Simulation summary

Task: estimate the DFT (PBEsol) result for tetragonal PtCeSi in I4_1md.
Answer: volume 20.2 A^3/atom

Q: What does DFT (PBEsol) give for Ba2ZrTiO6 in P4mm (2 + 2 superlattice)?
A: The volume is 13.6 A^3/atom.

Q: What does r²SCAN+rVV10 give for orthorhombic TlRbF2 in Amm2 (superlattice period 3 + 3)?
A: The volume is 21.4 A^3/atom.

Q: What does r2SCAN meta-GGA give for trigonal Rh2HfP2 in P-3m1?
A: The volume is 15.5 A^3/atom.

Q: What does DFT (PBEsol) give for orthorhombic Pd4Si in Cmmm?
A: The volume is 14.9 A^3/atom.

Task: estimate the HSE06 hybrid DFT result for rhombohedral Y4C2SeS in R3m (superlattice period 1 + 1).
Answer: volume 19.5 A^3/atom

Task: estimate the SG4 result for Mo4Ir2PtAg in Pmm2.
Answer: volume 14.8 A^3/atom

Q: What does DFT (PBEsol) give for monoclinic PtNiNb2 in P2/m (superlattice period 2 + 2)?
A: The volume is 14.9 A^3/atom.

Task: estimate the DFT (PBEsol) result for orthorhombic Pt2Ni3Co3 in Pmmn (superlattice period 2 + 2).
Answer: volume 11.7 A^3/atom

Task: estimate the DFT (PBEsol) result for tetragonal SnPt4Sr2GeSi2 in P-4m2 (superlattice period 1 + 1).
Answer: volume 19.5 A^3/atom

Q: What does MACE-MPA-0 (machine-learned potential) give for rhombohedral silver indium diselenide in R3m?
A: The volume is 29.2 A^3/atom.
Experiment gives AgInSe2 (I-42d) a volume of 27.00 Å³/atom (diffraction).

Q: What does r2SCAN meta-GGA give for cubic ZnMg3Se4 in P-43m?
A: The volume is 25.3 A^3/atom.

Q: What does HSE06+D3 give for 1T-titanium(IV) sulfide in P-3m1?
A: The volume is 19.3 A^3/atom.
As measured, TiS2 (P-3m1) has a volume of 18.96 Å³/atom (diffraction).

Q: What does DFT (PBEsol) give for tetragonal Ni4FeMnSi2 in P4/mmm?
A: The volume is 10.8 A^3/atom.

Q: What does PET-OMat-S (machine-learned potential) give for tetragonal Al2Ni4Ir2C in P4/mmm?
A: The volume is 11.9 A^3/atom.

Q: What does PET-OMat-S (machine-learned potential) give for monoclinic CuLiLa2Sr2S2Te4 in C2/m (superlattice period 2 + 2)?
A: The volume is 29.1 A^3/atom.

Task: estimate the vdW-DF3-opt2 result for epsilon-titanium monoxide.
Answer: volume 10.3 A^3/atom
In the lab, TiO (Fm-3m) shows a volume of 9.11 Å³/atom (diffraction).

Task: estimate the PET-OMat-S (machine-learned potential) result for orthorhombic Au3Pd3Mo2 in Pmmm (superlattice period 1 + 1).
Answer: volume 16.1 A^3/atom

Task: estimate the DFT (PBEsol) result for orthorhombic RuHfGe in Pnma.
Answer: volume 16.1 A^3/atom

Task: estimate the vdW-DF-cx result for triclinic MgAgCaSr in P-1 (superlattice period 2 + 2).
Answer: volume 31.1 A^3/atom

Task: estimate the r2SCAN meta-GGA result for hexagonal Sr3Pb3N2Bi2 in P-6m2 (superlattice period 1 + 1).
Answer: volume 27.9 A^3/atom

Q: What does r2SCAN meta-GGA give for tetragonal RhRuHf2 in P4/mmm (superlattice period 2 + 2)?
A: The volume is 16.9 A^3/atom.

Task: estimate the PET-MAD-S 1.6 (machine-learned potential) result for Pd6SnPb in R-3m (2 + 2 superlattice).
Answer: volume 16.5 A^3/atom

Q: What does TM give for trigonal BeMgCa2Sb2H2 in P3m1 (superlattice period 2 + 2)?
A: The volume is 19.1 A^3/atom.